Computed values

Compound	Space group	Theory	Remark	Maximum zone-center phonon frequency (no LO-TO splitting) [cm-1]	observed
Mg3Al2Si3O12	Ia-3d	revPBE	without LO-TO splitting	1005	-
orthorhombic Ag2WO4	Pnn2	RPBE	without LO-TO splitting	861	Ag2WO4 (Fd-3m): highest zone-centre phonon = 912 cm⁻¹ (powder, micro-Raman)
monoclinic Li3NiCoMnO6	C2	vdW-DF3-opt2	without LO-TO splitting	577	-
monoclinic CuO	C2/c	PBE+D3	without LO-TO splitting	530	highest zone-centre phonon = 625 cm⁻¹ (monoclinic (tenorite), powder, 300 K, Raman spectroscopy)
rutile MnF2	P42/mnm	HSEsol	without LO-TO splitting	486	highest zone-centre phonon = 476 cm⁻¹ (rutile, single crystal, 298 K, B2g, highest Raman-active mode; infrared modes not listed, Raman scattering)
trigonal BiTeI	P3m1	r2SCAN-L	without LO-TO splitting	148	highest zone-centre phonon = 150 cm⁻¹ (trigonal layered ambient-pressure phase, single crystal, polarised Raman spectroscopy)
hcp Zn	P63/mmc	PBEsol	without LO-TO splitting	159	highest zone-centre phonon = 152 cm⁻¹ (hcp, 80 K, Γ3+ mode)
xenotime YPO4	I41/amd	LDA	without LO-TO splitting	1062	highest zone-centre phonon = 1058 cm⁻¹ (Raman)
chalcostibite CuSbS2	Pnma	r2SCAN+rVV10, harmonic	without LO-TO splitting	347	CuSbS2 (orthorhombic chalcostibite, Pnma): highest zone-centre phonon = 332 cm⁻¹ (film, Raman spectroscopy)
CsCl-type TlI	Pm-3m	vdW-DF2	without LO-TO splitting	24	zone-centre TO phonon = 52 cm⁻¹ (CsCl type)
perovskite KCoF3	Pm-3m	HSE06+D3	without LO-TO splitting	441	highest zone-centre phonon = 423 cm⁻¹ (at room temperature, by infrared reflectivity, on a single crystal)
B1 BaO	-	vdW-DF-cx	without LO-TO splitting	101	highest zone-centre phonon = 146 cm⁻¹ (infrared TO mode)
Ti3AlC2 MAX phase	-	r2SCAN+D4	without LO-TO splitting	677	highest zone-centre phonon = 663 cm⁻¹ (by Raman scattering)
rhombohedral CrBr3	R-3	r2SCAN+U+rVV10	without LO-TO splitting	306	highest zone-centre phonon = 278 cm⁻¹ (rhombohedral BiI3 type, single crystal, Raman spectroscopy)
zincblende BAs	-	r2SCANh	without LO-TO splitting	711	highest zone-centre phonon = 698 cm⁻¹ (zinc blende, single crystal, 294 K, Raman spectroscopy)
BaMnO3	P63mc	revPBE+D3	without LO-TO splitting	648	highest zone-centre phonon = 660 cm⁻¹ (single crystal, 295 K, Raman)